Calculated properties

When neutral interstitial Li in ordered AlAs₀.₅Sb₀.₅ (space group R3m) (28-atom cell, chemical potentials of the pure elements) is calculated with PBEsol, the defect formation energy is 0.06 eV.
We ran PBE+D3(BJ) on a nanosheet of ordered MoS₁.₅Se₀.₅ (space group Cm) (2 layers thick) (remark: doubtful) and found that its electron affinity is 4.66 eV.
When TaTiSi₂ (space group P6̄m2) is calculated with r2SCAN, the lattice constant a is 2.928 Å and the lattice constant c is 8.267 Å.
We ran PBEsol+U on MnO (space group R-3m) and found that its largest spin moment on one atom is 4.509 μB. In experiments on MnO (R-3m), the ordered moment is 4.61 μB (for Mn, 2 K, neutron powder diffraction).
We ran PBEsol on the (112̄0) surface of Mg₃SSeTe (space group P3m1) (8.6 Å thin film) and found that its electron affinity is 3.59 eV.
We ran PBE on HfTi4N5 (space group Immm) and found that its lattice constant a is 3.056 Å, its lattice constant b is 4.327 Å, its lattice constant c is 15.29 Å, its density is 7.228 g/cm³, its mean distance to the nearest neighbour is 2.134 Å and its shortest distance between two atoms is 2.118 Å.
We ran HSE06 on the (100) surface of ZrO2 (space group P42/nmc) (5.4 Å film) and found that its ionization energy is 5.92 eV.
When the neutral Si self-interstitial in AlHf₆SiC₄ (space group P6̄m2) (36-atom cell, chemical potentials of the pure elements) is calculated with PET-MAD-S 1.6 (machine-learned potential), the defect formation energy is -0.35 eV.